First-principles data

Formula	Space group	Case	experiment	Functional	Remark	Total magnetic moment per atom [μ_B/atom]
Co3Cu8Ni	No. 164	-	-	HSE06	-	0.59
Fe2MnNi	No. 166	-	-	r²SCAN	-	2.48
Co2NiIn2	R3m	-	-	optPBE-vdW	doubtful: it relaxed to a cell whose proportions differ from the given one's by over 8%	0.56
BaNiO4Sr2	No. 15	-	-	r²SCAN50	-	0.25
AsF6O2Pt	No. 65	-	-	PBEsol+SOC	-	0.08
As2BaCrNi	No. 119	at 12 GPa	-	LAK	doubtful	0.40
BaMn2Sn2	No. 139	[100], [001] shear strain component = +1.5%	-	r²SCAN	-	0.00
Ga2In6Mn	No. 189	-	-	PBEsol+SOC	-	0.39
LuNiF6	R-3	-	-	PBEsol+U	-	0.38
Cl6Cs2KMo	No. 225	-	-	PBEsol	-	0.30
Cu3Au-type InNi3	-	-	-	LDA	-	0.15
FeSn	Cmmm	-	-	AM05	-	0.97
Li3IrO4	Cmmm	-	-	r²SCAN	not the ground state	0.25
gadolinium fluorosulfide	No. 129	-	-	B3LYP	-	2.33
Cd3CoNi2Pt6	No. 12	-	-	HSE03	-	0.45
TiAl3-type Pt3V	-	(100)-plane biaxial strain: +3%, cell clamped out of plane	unstrained Pt3V (I4/mmm): saturation moment per atom 0.025 μB (4.2 K, high-field magnetization to 150 kOe)	LDA	-	0.12